DFT results

With DFT (PBEsol), we obtain for wurtzite cadmium oxide a lowest optical phonon at the zone centre (negative if imaginary) of 54.54 cm⁻¹.
Calculations on arsenopyrite (iron arsenic sulfide) (biaxial ε_∥ = -1%, (100) plane) with DFT-LDA yield an energy relative to the unstrained cell of 4.186 meV/atom and a mean in-plane stress, positive in tension of -4.841 GPa.
With DFT (PBE), we obtain for PtS (platinum(II) sulfide) (space group P6_3/mmc, #194) (remark: doubtful) a mean Fermi velocity of 4.200 10⁵ m/s.
Calculations on SrB2SnO6 (space group R-3, #148) (constrained to the CaB2SnO6 lattice) with DFT (PBE) yield a calculated band gap of 4.1 eV.
Calculations on rutile NbO2 (space group P42/mnm) with MACE-MPA-0 (machine-learned potential) yield a shear modulus (Hill average) of 72.56 GPa, a Young's modulus (Hill average) of 196.9 GPa, an elastic constant C11 of 298.4 GPa, an elastic constant C12 of 209.2 GPa, an elastic constant C13 of 190.9 GPa and an elastic constant C33 of 292.5 GPa. Experiment gives NbO2 (tetragonal, I41/a) a shear modulus of 97.7 GPa (298 K, Hill average from single-crystal constants, ultrasonic pulse).
Calculations on Mn9PtFe2 (space group P4/mmm, #123) with MACE-MPA-0 (machine-learned potential) yield an elastic constant C44 of 130.8 GPa, a Poisson's ratio (Hill average) of 0.229, a longitudinal speed of sound in a polycrystal of 5.013 km/s, a transverse speed of sound in a polycrystal of 2.973 km/s and an elastic Debye temperature of 430.8 K.
With DFT (PBE), we obtain for ZnMgO2 (space group C2/m, #12) a calculated band gap of 2.0 eV. Experimentally, Mg0.5Zn0.5O (alloy) has a band gap of 4.5 eV (film).
With DFT (PBEsol), we obtain for Ga7P4As3 (space group R3) (-0.5% biaxial strain in the (0001) plane) a lowest optical phonon at the zone centre (negative if imaginary) of 85.05 cm⁻¹.
Calculations on GaIn4AsSb4 (space group R-3m, #166) with r2SCAN meta-GGA yield a formation energy of 0.0 eV per atom.
With PBE+D3(BJ), we obtain for PtHfSe4 (space group P2/m, #10) (biaxial ε_∥ = -2.4%, (100) plane) an energy relative to the unstrained cell of 9.251 meV/atom and a mean in-plane stress, positive in tension of -2.704 GPa.
With DFT-LDA, we obtain for AlB3N2As2 (space group Pmm2, #25) (remark: doubtful: it includes the strain energy of another functional's geometry) a formation energy of 0.0 eV per atom.
With DFT-LDA, we obtain for AuTi (space group Pm-3m, #221) (constrained to the TiPd lattice) a calculated band gap of 0.0 eV.
Calculations on InAl2N3 (space group P-3m1, #164) (biaxial ε_∥ = +1%, (0001) plane) with DFT (PBE) yield a strain normal to the (0001) plane of -0.298 %.
Calculations on Mo3WS8 (space group P-6m2, #187) (biaxial ε_∥ = -0.8%, (0001) plane) with rVV10 yield a volume of 18 Å³ per atom.
With DFT (PBEsol), we obtain for Al4ZnNiMn2 (space group Pmmm, #47) a density of states within about 0.2 eV of the Fermi level of 0.429 states/eV per atom, a spin polarisation near the Fermi level of -4.54 % and a largest spin moment on one atom of 2.395 μB.
Calculations on GaTi2SeS2 (space group C2, #5) with DFT (PBEsol) yield a volume of 16 Å³ per atom.
Calculations on ZnCuSc (space group Cmcm, #63) with DFT (PBEsol) yield a density of states within about 0.2 eV of the Fermi level of 0.581 states/eV per atom, a shear modulus (Hill average) of 43.54 GPa, a Young's modulus (Hill average) of 114.3 GPa, a Poisson's ratio (Hill average) of 0.313, a longitudinal speed of sound in a polycrystal of 5.102 km/s and a transverse speed of sound in a polycrystal of 2.661 km/s.
Calculations on SiGe (space group Ama2, #40) with MACE-MPA-0 (machine-learned potential) (remark: without LO-TO splitting) yield a highest zone-center phonon frequency of 396 cm⁻¹. Measurements on Si0.5Ge0.5 (diamond-type random alloy, Fd-3m) find a highest zone-centre phonon of 490 cm⁻¹ (film, 300 K, Raman scattering).
With DFT (PBE), we obtain for CrN (space group I4/mmm) (-2.4% biaxial strain in the (001) plane) a net magnetic moment of 0.0 μB per atom.
Calculations on SnPb (space group Pmma, #51) with DFT (PBEsol) (remark: without LO-TO splitting) yield a highest zone-center phonon frequency of 167 cm⁻¹.
With DFT (PBE), we obtain for ZnHgS2 (space group P3m1) (remark: doubtful: it includes the strain energy of another functional's geometry) a formation energy of -0.4 eV per atom.
Calculations on AlGa3O6 (space group R3, #146) (uniaxial [0001] strain of +1.5%) with GW (G₀W₀@PBE) yield a calculated band gap of 5.3 eV. When Al0.5Ga1.5O3 (alloy, monoclinic beta, C2/m) is measured, the band gap is 5.15 eV (film, XPS energy loss onset).
With mBJ, we obtain for cubic gallium antimonide (-4.5% (111) biaxial strain, out-of-plane dimension fixed) a calculated smallest direct gap of 0.934 eV. Experiment gives unstrained GaSb (zincblende, F-43m) a band gap of 0.73 eV (300 K).
With DFT (PBEsol), we obtain for Ge3Si11 (space group R3m, #160) (uniaxial [0001] strain of -1%) (remark: doubtful: the gap is so narrow that the bands may be inverted) a mean electron effective mass of 0.28 electron masses.
With GLLB-SC, we obtain for Zn5Hg3S8 (space group P3m1, #156) (biaxial ε_∥ = +1%, (0001) plane) a calculated band gap of 1.4 eV.
Calculations on fluorite-type CoSi2 (space group Fm-3m) with revPBE yield an elastic constant C44 of 81.53 GPa. Measurements on it find a C44 of 84 GPa (single crystal, 298 K, ultrasonic).
Calculations on LaMgKH6 (space group P3m1, #156) with HSE06 hybrid DFT yield a calculated band gap of 3.7 eV.
Calculations on Mn3Pt3Fe2 (space group P-4m2, #115) with DFT (PBE) (remark: not the ground state) yield a volume of 14 Å³ per atom.
With SevenNet-l3i5 (machine-learned potential), we obtain for CoSbO4 (space group I-4m2) (-1.6% biaxial strain in the (100) plane) a volume of 12 Å³ per atom.
Calculations on SnMg2GeO6 (space group R3, #146) with rigid-ion Morse (force field) (remark: without LO-TO splitting) yield a highest zone-center phonon frequency of 805 cm⁻¹.
Calculations on a 2D sheet of PbMgO2 (biaxial in-plane strain ε = +1%) with PET-OMat-S (machine-learned potential) yield an energy relative to the unstrained cell of 2.331 meV/atom and a mean in-plane stress, positive in tension of 2.710 N/m.
Calculations on Al2PAs (space group R3m, #160) with GFN1-xTB (tight binding) (remark: without LO-TO splitting) yield a highest zone-center phonon frequency of 393 cm⁻¹.